DFT-PBE predicts that CrAsP4 in Pna21 has a magnetization M of 0.1 μB per atom.
DFT-PBEsol predicts that AgCrSSe in R3m (ε_[0001] = +1%, uniaxial) has a magnetization M of 0.8 μB per atom.
DFT-r2SCAN gives NiAs-type chromium monotelluride in P63/mmc (remark: not the ground state) a magnetization M of 0.0 μB per atom. When it is measured, the saturation moment per atom is 1.25 μB (0 K).
DFT-PBE gives Pt3CoNi8 in Pmmm a magnetization M of 0.7 μB per atom.
DFT-PBEsol gives CuRuCoNi in F-43m a magnetization M of 1.0 μB per atom.
DFT-r2SCAN predicts that HgCo5F12 in Cmmm has a magnetization M of 0.8 μB per atom.
BLYP predicts that CoIrAl2 in P4/mmm has a magnetization M of 0.1 μB per atom.
DFT (LDA) predicts that MnFeCoSi in F-43m (constrained to the RuFeCoSi lattice) has a magnetization M of 1.0 μB per atom. When unstrained MnFeCoSi (quaternary Heusler, Y-type (LiMgPdSn), F-43m) is measured, the saturation moment per atom is 0.925 μB.